Task: estimate the PET-MAD-S 1.6 (machine-learned potential) result for CuInSSe in P3m1.
Answer: mean atomic volume 23 Å³ per atom

Task: estimate the optB88-vdW result for ruthenium aluminide (RuAl) in P213 (remark: doubtful: it includes the strain energy of another functional's geometry).
Answer: enthalpy of formation -0.5 eV atom⁻¹
Experimentally, RuAl (Pm-3m) has a formation enthalpy of -120 kJ/mol.

Q: What does r2SCAN give for the (11-20) surface of 2H-indium arsenide (6.4-Å-thick slab)?
A: The average nearest-neighbor distance is 2.627 Å, the film thickness measured between the outermost atomic centers is 4.773 Å and the shortest interatomic contact is 2.603 Å.

Task: estimate the PBEsol result for the (11-20) surface of intermetallic Mg2NiZnSn2 in R3m (6.5-Å-thick slab).
Answer: average nearest-neighbor distance 2.598 Å, film thickness measured between the outermost atomic centers 4.715 Å and shortest interatomic contact 2.510 Å

Q: What does LDA give for tin zinc telluride (SnZnTe2) in R3m (remark: doubtful: it includes the strain energy of another functional's geometry)?
A: The enthalpy of formation is -0.1 eV atom⁻¹.

Q: What does r2SCAN give for ordered Ba0.5Ca0.5ZrO3 in I-42m?
A: The mean atomic volume is 14 Å³ per atom.

Task: estimate the PBE result for calcium magnesium germanide (CaMgGe) in F-43m.
Answer: unit-cell parameter a 6.793 Å, crystal density 2.903 g cm⁻³, average nearest-neighbor distance 2.941 Å and Mg–neighbour distance averaged over the 4 closest atoms 2.941 Å

Task: estimate the PBE result for the (001) surface of orthorhombic nickel monosilicide in Pnma (11.0-Å-thick slab).
Answer: work function φ 4.3 eV
When NiSi (Pnma) is measured, the work function is 4.84 eV (approximate value).

Q: What does PBEsol give for a neutral native indium interstitial in ordered In0.875Al0.125N in Cm (32-atom cell, μ_i = μ_i(pure element))?
A: The formation energy E_f is 6.1 eV.

Task: estimate the HSE06 result for the (10-10) surface of wurtzite indium nitride in P63mc (12.3-Å-thick slab).
Answer: ionization energy 5.7 eV

Q: What does PBEsol give for a magnesium atom occupying an aluminum lattice site in zinc-blende aluminum nitride (site fraction 1/16)?
A: The unit-cell parameter a is 4.399 Å, the average distance from the dopant site to its 4 nearest neighbors is 2.039 Å and the atomic volume change ΔΩ/Ω_0 is 1.478 %.

Q: What does PBE give for Nb substituting for Hf (15-fold site) in Hf5Ga3 in P63/mcm (10% Nb)?
A: The D(E) averaged from about 0.4 eV below to about 0.4 eV above E_F is 0.680 states/eV per atom.

Q: What does r2SCAN give for a zinc atom occupying a boron lattice site in AlBSb2 in R3m (site fraction 1/7)?
A: The D(E) averaged from about 0.4 eV below to about 0.4 eV above E_F is 0.144 states/eV per atom.

Task: estimate the PBE+D3(BJ) result for BiSb3Te6 in Cm.
Answer: unit-cell parameter a 15.33 Å, unit-cell edge length b 4.263 Å and unit-cell parameter c 9.604 Å

Task: estimate the LDA result for a neutral native nitrogen interstitial in scandium indium gallium nitride (ScInGaN3) in Imm2 (30-atom supercell at -2.4% (001) epitaxial strain, {001} in tetragonal indexing).
Answer: net spin magnetic moment per cell 1 Bohr magnetons and largest local magnetic moment (spin contribution) 0.351 Bohr magnetons

Task: estimate the rev-vdW-DF2 result for a phosphorus atom occupying a silicon lattice site (site 3 of 5) in tin silicide (SnSi5) in P-3m1 (10% P doping).
Answer: D(E) averaged from about 0.4 eV below to about 0.4 eV above E_F 0.134 states/eV per atom

Q: What does r2SCAN give for ordered Mg0.5Cd0.25Zn0.25O in Cm?
A: The unit-cell parameter a is 20.25 Å, the unit-cell edge length b is 3.079 Å and the unit-cell parameter c is 5.383 Å.

Task: estimate the PBEsol result for a neutral vacancy on the selenium sublattice (next to 3 Ge and 3 Se) in GeSb2Se4 in R-3m (28-atom supercell, +1.5% in-plane biaxial strain, (0001)-oriented in the ordered crystal's frame).
Answer: mean outward displacement of first-shell atoms from the defect site -0.068 Å and maximum change in position of a host atom 0.854 Å

Task: estimate the PBE0@PBE result for the (110) surface of tin platinum sulfide (SnPtS4) in Imma (7.6-Å-thick slab).
Answer: E_vac − E_CBM 4.8 eV

Q: What does WC give for Al substituting for Zn in Zn2La in Fd-3m (6.25% Al)?
A: The D(E) averaged from about 0.4 eV below to about 0.4 eV above E_F is 0.535 states/eV per atom.

Q: What does PBE give for the (100) surface of ordered Ga0.5Al0.5P in P-4m2 (13.6-Å-thick slab)?
A: The average nearest-neighbor distance is 2.363 Å, the film thickness measured between the outermost atomic centers is 12.08 Å and the shortest interatomic contact is 2.329 Å.

Task: estimate the PET-MAD-S 1.6 (machine-learned potential) result for intermetallic AlPb3 in Pm-3m (remark: doubtful: the cell and its end members may not have kept one structure).
Answer: ΔH_mix from the Fm-3m end members Pb and Al 234.3 meV per atom

Task: estimate the HSE06@PBE result for Ga2AlAs2Sb in I-4m2.
Answer: calculated energy gap 0.8 eV

Q: What does PBE give for Cd4S2SeTe in R3m (remark: doubtful: it includes the strain energy of another functional's geometry)?
A: The enthalpy of formation is -0.5 eV atom⁻¹.

Q: What does PBE0@PBE give for a 2D slab of 3R-molybdenum disulfide in R3m (layer count 3) (remark: doubtful)?
A: The ionization energy is 5.7 eV.
When MoS2 (2H monolayer, P63/mmc) is measured, the ionisation energy is 6.02 eV (monolayer, UPS).

Task: estimate the LDA result for the (100) surface of ruthenium nickel germanide (RuNiGe2) in Pmn21 (4.7-Å-thick slab) (remark: doubtful: it includes the strain energy of another functional's geometry).
Answer: surface energy 2.0 J m-2

Q: What does r2SCAN give for the (001) surface of galena (lead sulfide) (9.0-Å-thick slab)?
A: The ionization energy is 4.6 eV.
Experiment gives PbS (Fm-3m) an ionisation energy of 5 eV (photoemission threshold).

Q: What does PBEsol give for a (0001) slab of potassium (K) (approx. thickness 8 Å, Cs instead of the outermost K)?
A: The calculated energy gap is 0.0 eV.

Task: estimate the PBEsol result for platinum copper gallium arsenide (PtCuGaAs) in P3m1.
Answer: lowest zone-centre optic mode frequency (negative when imaginary) 88.23 cm-1

Task: estimate the PBEsol result for Mg3CTe in Pm-3m.
Answer: unit-cell parameter a 4.460 Å

Task: estimate the LDA result for a 2D slab of copper(II) selenide (CuSe) in Pmmn (1 ML).
Answer: enthalpy of formation 0.0 eV atom⁻¹

Q: What does PBEsol give for a neutral vacancy on the iridium sublattice in titanium iridium silicide (TiIrSi) in Pnma (24-atom supercell)?
A: The mean outward displacement of first-shell atoms from the defect site is -0.172 Å and the maximum change in position of a host atom is 0.178 Å.